DFT results

Compound  Symmetry  System  experimental value  Method  Remark  Result
InCuSe  Pma2  -  InCuSe (F-43m): volume = 16.16 Å³/atom (diffraction)  rVV10  -  atomic volume 24.8 Å^3/atom
In2AlP2Sb  I-4m2  -  -  PBE  -  elastic Debye temperature θ_D 278.2 K
wurtzite aluminium nitride  -  -  electronic permittivity = 4.6, refractive index = 2.15 (wurtzite, 300 K, infrared)  PBE+D3(BJ)  -  mean electronic dielectric constant ε_∞ 4.505; directionally averaged long-wavelength refractive index 2.123; Δn (n_e − n_o) 0.052
ordered Hf₀.₂₅Ti₀.₇₅O₂  C2/m  +1.5% uniaxial strain along [010]  -  PBEsol  -  maximum first-shell Hf–neighbour separation r_max 2.065 angstrom; average strain perpendicular to the loading direction -0.508 %
In₄CuAu  I422  -  -  PBEsol  -  N(E) within ~0.2 eV of E_F 0.402 states/eV per atom
ordered ZnS₀.₅Se₀.₅  P3m1  +1.2% biaxial strain in the (0001) plane  -  LDA  -  E(ε) − E(0) 2.793 meV/atom; mean in-plane stress σ_∥ (positive = tensile) 1.806 GPa
spinel magnesium thioindate  -  -  -  HSE03  -  computed band gap 2.57 eV
NiNaKF₄  I4mm  -  -  PW91  -  computed band gap 0.82 eV
CuPt-ordered Ga₀.₅Al₀.₅As  -  at 1.5 GPa  -  LDA  without LO-TO splitting  highest phonon wavenumber at q = 0 (without LO–TO splitting) 375 cm^-1
lithium tetrathioantimonate  I4̄3m  -  -  HSE06  -  computed lowest direct bandgap 2.986 eV
Ni₅Ir₆Mn  P4/mmm  -  -  PET-OMat-S (machine-learned potential)  -  incompressibility 251 GPa
GdLiS₂O₈  P4̄n2  -  -  PBE+U  -  net magnetic moment μ 0.58 Bohr magnetons per atom